{"formula": "rubidium hydroselenide (RbHSe)", "sg": "P21/m", "xc": "PET-MAD-S 1.6 (machine-learned potential)", "mean atomic volume [Å3/atom]": 29}
{"formula": "cristobalite-type germanium oxide", "sg": "P41212", "case": "+1.6% biaxial strain in the (100) plane", "xc": "HSE", "mean atomic volume [Å3/atom]": 16, "experimental value": "unstrained GeO2 (P42/mnm): volume = 9.26 Å³/atom (diffraction)"}
{"formula": "SrAl2HfO6", "sg": "P-6m2", "xc": "GGA-PBEsol", "mean atomic volume [Å3/atom]": 13}
{"formula": "Magnéli phase V8O15", "case": "+0.75% uniaxial strain along [010]", "xc": "GGA-PBEsol", "mean atomic volume [Å3/atom]": 10, "experimental value": "unstrained V8O15 (P-1): volume = 9.90 Å³/atom (diffraction)"}
{"formula": "Sn5S2Se2Te", "sg": "R3m", "xc": "PET-OMat-S (machine-learned potential)", "mean atomic volume [Å3/atom]": 28}
{"formula": "Ru3RhCo6", "sg": "P3m1", "case": "+4.5% uniaxial strain along [1-100], other dimensions held", "xc": "r²SCAN", "magnetization M [μ_B/atom]": 1.1}
{"formula": "NbMnAl", "sg": "P63/mmc", "case": "no spin", "xc": "HSE", "theoretical VBM–CBM gap [eV]": 0.0}
{"formula": "SrSc2InGe", "sg": "I4mm", "xc": "GGA-PBEsol", "theoretical VBM–CBM gap [eV]": 0.0}
{"formula": "FeCoPd6", "sg": "P4/mmm", "case": "-1.5% biaxial strain in the (001) plane", "xc": "HSE03", "theoretical VBM–CBM gap [eV]": 0.0}
{"formula": "LaSc3Co4Ge2Si2", "sg": "I4mm", "case": "-3% biaxial strain in the (001) plane, other dimensions held", "xc": "r²SCAN", "near-Fermi-level density of states (DOS, window half-width ≈ 0.4 eV) [states/eV per atom]": 0.539, "E_strained − E_unstrained [meV/atom]": 25.37, "half-trace of the in-plane stress tensor (compression negative) [GPa]": -8.863}
{"formula": "Mo6Ru7", "sg": "R-3m", "case": "on the lattice of Mo6Co7", "xc": "HSE", "theoretical VBM–CBM gap [eV]": 0.0}
{"formula": "Lu2TaNbO8", "sg": "P2", "xc": "HSE", "theoretical lowest direct bandgap [eV]": 5.305, "median optical excitation energy [eV]": 10.04}
{"formula": "anti-La2O3-type trimagnesium dinitride", "case": "+3% biaxial strain in the (11-20) plane, other dimensions held", "xc": "MACE-MPA-0 (machine-learned potential)", "E_strained − E_unstrained [meV/atom]": 15.87, "half-trace of the in-plane stress tensor (compression negative) [GPa]": 6.735}
{"formula": "Co5CuAg6", "sg": "Cmmm", "xc": "HSE", "near-Fermi-level density of states (DOS, window half-width ≈ 0.4 eV) [states/eV per atom]": 0.273, "spin polarisation of the electronic states near the Fermi level [%]": -16.12, "maximum site-projected spin moment [Bohr magnetons]": 2.414}
{"formula": "C6H2F4O2", "sg": "P21/c", "case": "at 1 GPa", "xc": "r²SCAN+D3(BJ)", "mean atomic volume [Å3/atom]": 10}
{"formula": "Sc4Ru3Pd", "sg": "I41/amd", "xc": "PET-MAD-S 1.6 (machine-learned potential)", "aggregate shear-wave velocity V_S [km s⁻¹]": 2.902, "θ_D from elastic constants [K]": 377.7}
{"formula": "Ir4AgGa3", "sg": "P4/mmm", "xc": "r²SCAN", "mass density [g/cm³]": 15.71, "average nearest-neighbor distance [angstrom]": 2.624, "unit cell dimension a [angstrom]": 4.286, "c-axis lattice parameter [angstrom]": 6.248, "average distance from the Ag site to its 8 nearest neighbors [angstrom]": 2.710}
{"formula": "CaTlO6I", "sg": "P312", "case": "on the lattice of BaTlO6I", "xc": "HSEsol", "theoretical lowest direct bandgap [eV]": 2.922}
{"formula": "cadmium metaniobate (CdNb2O6)", "sg": "C2/m", "case": "-1.2% biaxial strain in the (001) plane", "xc": "DSH", "strong optical absorption onset E_onset at 10 μm⁻¹ [eV]": 6.592, "optical reflectance for 589 nm light [%]": 11.32, "real part of the complex refractive index at 589 nm": 2.014, "optical constant k at λ = 589 nm": 0.000, "real part of the complex refractive index at 193 nm": 2.788, "optical constant k at λ = 193 nm": 0.049}
{"formula": "YPd2Mg3", "sg": "P6/mmm", "xc": "MACE-MPA-0 (machine-learned potential)", "G_VRH [GPa]": 30.47, "Young's modulus E in the Hill approximation [GPa]": 78.76, "elastic stiffness constant C11 [GPa]": 92.89, "elastic stiffness constant C12 [GPa]": 43.30, "elastic stiffness constant C13 [GPa]": 46.63, "elastic stiffness constant C33 [GPa]": 113.8}
{"formula": "indium trichloride (InCl3)", "sg": "Immm", "case": "at 2 GPa", "xc": "MACE-MPA-0+D3(BJ) (machine-learned potential)", "mean atomic volume [Å3/atom]": 24}
{"formula": "CdPb3Se2Te2", "sg": "R3m", "xc": "r²SCAN", "unit cell dimension a [angstrom]": 4.413, "c-axis lattice parameter [angstrom]": 43.17, "mass density [g/cm³]": 7.848, "average nearest-neighbor distance [angstrom]": 3.067}
{"formula": "wurtzite InP", "sg": "P63mc", "case": "-2.4% biaxial strain in the (10-10) plane", "xc": "r²SCAN", "E_strained − E_unstrained [meV/atom]": 12.47, "half-trace of the in-plane stress tensor (compression negative) [GPa]": -3.285}
{"formula": "Au2CdGeS4", "sg": "I-42m", "xc": "GGA-PBEsol", "mean atomic volume [Å3/atom]": 22}
{"formula": "K2CdSiTe4", "sg": "Fmm2", "xc": "r²SCAN+rVV10", "hole effective mass m_h* harmonically averaged over directions [m0]": 0.625}
{"formula": "HgZn3SSe3", "sg": "Cm", "case": "-1.2% biaxial strain in the (001) plane", "xc": "HSE", "theoretical VBM–CBM gap [eV]": 1.6}
{"formula": "Mg2HgBeTe4", "sg": "P3m1", "xc": "HSE", "theoretical lowest direct bandgap [eV]": 1.625, "median optical excitation energy [eV]": 5.557}
{"formula": "CaTiSiGeO7", "sg": "P1", "xc": "HSE", "mass density [g/cm³]": 3.801, "average nearest-neighbor distance [angstrom]": 1.748, "unit cell dimension a [angstrom]": 4.691, "lattice parameter b [angstrom]": 5.392, "c-axis lattice parameter [angstrom]": 5.409, "average distance from the Ti site to its 6 nearest neighbors [angstrom]": 1.969}
{"formula": "Tl2WBr6", "sg": "Fm-3m", "case": "-1% biaxial strain in the (111) plane", "xc": "r²SCAN", "mean atomic volume [Å3/atom]": 30}
{"formula": "Ga3NAs2", "sg": "I-4m2", "case": "+0.8% biaxial strain in the (001) plane", "xc": "r²SCAN", "unit cell dimension a [angstrom]": 3.785, "c-axis lattice parameter [angstrom]": 15.55, "mass density [g/cm³]": 5.560, "average nearest-neighbor distance [angstrom]": 2.255, "shortest As–neighbor distance in the first coordination shell [angstrom]": 2.396, "maximum distance from As to its first-shell neighbors [angstrom]": 2.400}
{"formula": "PdCo2Pt5Ni2", "sg": "P2/m", "xc": "GGA-PBEsol", "remark": "without LO-TO splitting", "highest optical phonon frequency at Γ [1/cm]": 256}
{"formula": "NbHfPt2S8", "sg": "C2/m", "xc": "HSE12", "theoretical VBM–CBM gap [eV]": 0.0}